DFT results

Crystal, Symmetry, System, Method, Remark, Result, measured
Bi2NiMn6, P-62m, -, r2SCAN+rVV10, doubtful, DOS spin polarization near EF 22.83 %, -
SnCdPb2Te4, R3m, -1.5% uniaxial deformation along [0001], HSE06, -, length of lattice vector a 4.531 angstrom; lattice parameter c 43.21 angstrom; volumetric mass density 7.495 g/cm^3; avg. transverse strain εT 0.500 %, -
Ir6VSc, P4/mmm, "[100], [001] shear strain component = +2.25%", PBEsol, -, theoretical band gap 0.0 eV, -
RbLiIrCl6, P-31m, -, HSE06, -, theoretical band gap 0.0 eV, -
HfIr5In4, P4/mmm, -, PET-OMat-S (machine-learned potential), without LO-TO splitting, highest phonon wavenumber at q = 0 (without LO–TO splitting) 185 cm⁻¹, -
MoSi4C5, R3m, (0001) in-plane biaxial strain of -0.5%, r2SCAN, -, length of lattice vector a 3.076 angstrom; lattice parameter c 39.36 angstrom; volumetric mass density 4.146 g/cm^3; mean nearest-neighbour distance 1.893 angstrom; minimum first-shell distance around Si 1.876 angstrom; maximum distance from Si to its first-shell neighbors 1.913 angstrom, -
HfZrOsCo, F-43m, -, r2SCAN, -, θD^el 336.7 K, -
Ti7Ag, Fm-3m, -, RPA@r2SCAN, -, heat of formation 0.1 eV atom⁻¹, -
O3-NaCoO2, R-3m, -0.5% uniaxial strain along [1-100], WC, -, volume per atom 9 Å³/atom, -
Pb2FeTaO6, Pmm2, +2% uniaxial strain along [001], HSE12s, not the ground state, largest on-site spin moment 4.316 μ_B, "unstrained Pb2FeTaO6 (alloy, R3m): ordered moment 3.08 μB (for Fe, 10 K, neutron powder diffraction)"
Al2CuCo3, P3m1, under an applied pressure of 3 GPa, v2-sregTM, -, density of states within about 0.2 eV of the Fermi energy 0.645 states/eV per atom; DOS spin polarization near EF -35.37 %; largest on-site spin moment 1.455 μ_B, -
Ga2ZnW, I-4m2, -, SevenNet-0 (machine-learned potential), -, frequency of the lowest Γ-point optical mode (negative values denote imaginary frequencies) 51.56 cm⁻¹, -
vacancy-ordered double perovskite Rb2SeBr6, -, under an applied pressure of 2 GPa, LDA, -, theoretical band gap 1.5 eV, -
Pb5Zn3S8, Pm, -, PET-OMAD-S (machine-learned potential), -, volume per atom 26 Å³/atom, -
C4H5BrN2O, P-1, -, PET-MAD-S 1.6+D3(BJ) (machine-learned potential), -, volume per atom 11 Å³/atom, "volume 11.53 Å³/atom (293 K, diffraction)"
CdCu2SiTe4, Fmm2, -, B3PW91, -, theoretical band gap 1.7 eV, -